Calculated properties

Within AM05, monoclinic CuGa3K2Se6 in C2/c, no. 15 is found to have a calculated bandgap energy of 1.22 eV.
Within vdW-DF-cx, orthorhombic CaCl2 in Pnnm, no. 58 is found to have an atomic volume of 27.4 A^3/atom. When it is measured, the volume is 28.09 Å³/atom (diffraction).
Within PBE+D3, chalcopyrite AgGaSe2 in I-42d, no. 122 is found to have an E_f of -0.40 eV per atom. As measured, AgGaSe2 (I-42d) has a formation enthalpy of -239.4 kJ/mol, or -0.6203 eV/atom (298 K, EMF).
cubic AsPr in Fm-3m, no. 225 was studied in PBEsol, where its atomic volume equals 27.0 A^3/atom. Experiment gives it a volume of 26.96 Å³/atom (diffraction).
monoclinic O13V6 in C2/m, no. 12 was studied in MS2, where its total magnetic moment per atom equals 0.21 μB/atom.
orthorhombic ErSi in Cmcm, no. 63 was studied in revPBE, where its length of lattice vector a equals 4.256 Å, its lattice constant b equals 10.499 Å and its unit cell dimension c equals 3.823 Å. As measured, it has a = 4.19, b = 10.35, c = 3.78 Å (diffraction, on the paper's own axes).
Within optB86b-vdW, RbFeMo2O8 in P-3m1 is found to have a length of lattice vector a of 5.717 Å and a unit cell dimension c of 7.354 Å. Measurements on it find a = 5.69, c = 7.48 Å.
Within r²SCAN+D4, filled skutterudite LaOs4Sb12 is found to have a total magnetic moment per atom of 0.00 μB/atom.
B2 RuZr in Pm-3m, no. 221 was studied in B3LYP, where its E_f equals -0.93 eV per atom. Measurements on it find a formation enthalpy of -150 kJ/mol (calorimetry).
Within PBE+D3, monoclinic BrInSb2Se4 in C2/m, no. 12 is found to have an E_f of -0.42 eV per atom.
Within B3LYP, monoclinic B2HfO5 in P21/c, no. 14 is found to have an aggregate shear modulus of 141 GPa, a polycrystalline Young's modulus E of 351 GPa, an isotropic transverse contraction ratio of 0.245, an elastic constant C11 of 407 GPa, an elastic constant C12 of 138 GPa and an elastic constant C13 of 102 GPa.
hexagonal La2O2S (on the r2SCAN structure) was studied in DD-RSH-CAM with spin-orbit coupling, where its calculated bandgap energy equals 4.71 eV.
L12 Au3Pd in Pm-3m, no. 221 was studied in vdW-DF-cx, where its atomic volume equals 16.5 A^3/atom.
Within HSE06, orthorhombic Ba3ClO10P3 in Pca21, no. 29 is found to have a calculated minimum vertical gap between the valence and conduction bands of 7.02 eV.
Within PBE, 2H-SZn is found to have an atomic volume of 20.2 A^3/atom. Experiment gives it a volume of 19.81 Å³/atom (diffraction).
Within revTPSS, monticellite (CaMgO4Si) in Pnma, no. 62 is found to have an atomic volume of 12.3 A^3/atom. Experiment gives it a volume of 12.20 Å³/atom (diffraction).
Within vdW-DF3-opt2, orthorhombic Fe4O5 in Cmcm, no. 63 is found to have a spin contribution to the Fe magnetic moment of 3.37 μ_B and a spin contribution to the O magnetic moment of 0.07 μ_B.
Within r²SCAN0, ferroelectric LiTaO3 in R3c is found to have an atomic volume of 10.3 A^3/atom. As measured, it has a volume of 10.56 Å³/atom (diffraction).
Within r²SCAN+D3, orthorhombic Ni2Si is found to have an aggregate shear modulus of 77.6 GPa, a polycrystalline Young's modulus E of 209 GPa, an isotropic transverse contraction ratio of 0.346, an elastic constant C11 of 277 GPa, an elastic constant C12 of 167 GPa and an elastic constant C13 of 161 GPa. In the lab, it shows a Young's modulus of 160.88 GPa.
rocksalt CaO was studied in MS2, where its elastic constant C33 equals 226 GPa, its elastic constant C44 equals 79.3 GPa and its elastic constant C66 equals 79.3 GPa. Experiment gives it a C44 of 80.6 GPa (cubic).
Within HSE06, skutterudite CoSb3 is found to have a calculated bandgap energy of 0.69 eV. Experiment gives it a band gap of 0.23 eV (skutterudite).
β-MnS was studied in rev-vdW-DF2 (remark: without LO-TO splitting), where its maximum zone-center phonon frequency (no LO-TO splitting) equals 296 cm^-1. In the lab, MnS (rock salt, Fm-3m) shows a highest zone-centre phonon of 185 cm⁻¹ (infrared reflectance).
Ag2WO4 in Pnn2 was studied in PBEsol, where its E_f equals -1.24 eV per atom. Experimentally, Ag2WO4 (phase not stated) has a formation enthalpy of -221.2 kcal/mol, or -1.37 eV/atom (298 K).
beta-BFe was studied in rev-vdW-DF2, where its bulk modulus equals 296 GPa. As measured, it has a bulk modulus of 248 GPa (powder, X-ray diffraction in a diamond anvil cell to 24 GPa).